Simulation summary

| Compound | Space group | System | Method | Remark | Result | lab value |
|---|---|---|---|---|---|---|
| TaSn₃S₅TeSe₂ | Pm, no. 6 | - | HSE06 | doubtful: it includes the strain energy of another functional's geometry | energy of formation -0.49 eV/atom | - |
| TiNb₂Ni₂Ru | I4/mmm, no. 139 | - | PBEsol | - | transverse speed of sound in a polycrystal 2.747 km/s; elastic Debye temperature 381.5 K | - |
| Au₃Ag₃Al₂ | P6̄2m, no. 189 | - | BEEF-vdW | doubtful: it includes the strain energy of another functional's geometry | energy of formation -0.17 eV/atom | - |
| La₂SbO₂ | I4/mmm, no. 139 | - | LDA | - | density of states within about 0.2 eV of the Fermi level 0.173 states/eV per atom | - |
| beta-Si3N4 | P63/m | +1.12% shear strain between [0001] and [1-100] | r²SCAN | - | energy relative to the unstrained cell 0.445 meV/atom; shear stress 1.225 GPa | - |
| Cs₂CoS₂F | P3̄m1, no. 164 | - | r²SCAN | - | volume 22.1 Å³/atom | - |
| CaLa₂ZrO₆ | R3̄, no. 148 | - | r²SCAN | without LO-TO splitting | top optical phonon 673 cm-1 | - |
| LaScSb | I4/mmm, no. 139 | - | r²SCAN-L | - | volume 28.6 Å³/atom | - |
| SrLiN | I4mm, no. 107 | - | HSE06 | - | density 3.776 g/cm³; mean distance to the nearest neighbour 2.054 Å; lattice constant a 3.744 Å; lattice constant c 6.810 Å; mean distance from the Li site to its first shell of neighbours 1.874 Å | - |
| HfPt₂Cu | I4/mmm, no. 139 | - | PBEsol | - | lowest optical phonon at the zone centre (negative if imaginary) 116.7 cm⁻¹ | - |
| Y₂AlSi₂ | Immm, no. 71 | +1% equibiaxial strain in (001), other strain components zero | HSE06 | - | density of states within about 0.2 eV of the Fermi level 0.393 states/eV per atom; energy relative to the unstrained cell 2.592 meV/atom; mean in-plane stress, positive in tension 1.954 GPa | - |
| NaGaAs | C2/m | at 6 GPa | LDA | - | volume 19.7 Å³/atom | - |
| La₃Y₃Bi₃Te₂Se | Cm, no. 8 | - | HSE06 | - | volume 31.6 Å³/atom | - |
| TaPt | Cmcm, no. 63 | - | optB88-vdW | - | density of states within about 0.2 eV of the Fermi level 0.927 states/eV per atom; mean Fermi velocity 3.318 10⁵ m/s | - |
| HgCu3S3Te | R3m | - | SevenNet-l3i5 (machine-learned potential) | - | volume 20.9 Å³/atom | - |
| SrLa₂Se₃ | P3̄m1, no. 164 | - | PBEsol | - | energy of formation -2.03 eV/atom | - |
| Ba2CrSbSO5 | I4mm | - | r²SCAN | - | volume 14.8 Å³/atom | - |
| AlB2PAs2 | Imm2 | -2% uniaxial strain along [010] | r²SCAN | - | calculated band gap 0.94 eV | - |
| Mo₄C | I4₁/amd, no. 141 | - | LDA | doubtful: it includes the strain energy of another functional's geometry | energy of formation 0.25 eV/atom | - |
| sodium gallate | R3̄m, no. 166 | (0001) in-plane biaxial strain of +1% | r²SCAN | - | volume 10.4 Å³/atom | unstrained NaGaO2 (Pna21): volume 13.12 Å³/atom (diffraction) |
| Hf5Pt3 | P-4m2 | - | MS2 | - | density of states within about 0.2 eV of the Fermi level 0.719 states/eV per atom | - |
| Ag₃Co | I4/mmm, no. 139 | - | PET-OMat-S (machine-learned potential) | not the ground state | bulk modulus 96 GPa | - |
| MgCeSn | I4/mmm, no. 139 | (100) in-plane biaxial strain of +3% | PBEsol | - | volume 27.2 Å³/atom | - |
| MgIn₂HfO₆ | R3, no. 146 | under uniaxial strain of -1.5% in the [112̄0] direction | HSE06 | - | volume 12.0 Å³/atom | - |
| MgAl2Se4 | R-3m | - | rev-vdW-DF2 | without LO-TO splitting | top optical phonon 461 cm-1 | - |
| TiPb | Cmcm, no. 63 | - | PET-MAD-S 1.6 (machine-learned potential) | without LO-TO splitting | top optical phonon 229 cm-1 | - |
| ordered MgTe₀.₅S₀.₅ | Pm, no. 6 | - | r²SCAN | - | volume 27.7 Å³/atom | - |
| MnP-type NiSi | Pnma | +4.5% biaxial strain in the (001) plane | PET-OMat-S (machine-learned potential) | - | volume 12.6 Å³/atom | unstrained NiSi (Pnma): volume 12.09 Å³/atom (diffraction) |
| Bi2WO6 | Aea2 | - | CAM-B3LYP | - | calculated band gap 6.24 eV | - |
| GaAl3BAs5 | R3m | +1.5% biaxial strain in the (0001) plane | PBEsol | - | volume 21.5 Å³/atom | - |
| HfZr3Pd2 | P4mm | at 2 GPa | r²SCAN | - | lattice constant a 3.306 Å; lattice constant c 10.73 Å; density 9.418 g/cm³; mean distance to the nearest neighbour 2.874 Å; shortest distance from Zr to its first shell of neighbours 2.875 Å; longest distance from Zr to its first shell of neighbours 3.736 Å | - |
| purple gold (AuAl₂) | - | (111) in-plane biaxial strain of -1% | PBEsol | - | lowest optical phonon at the zone centre (negative if imaginary) 232.4 cm⁻¹ | - |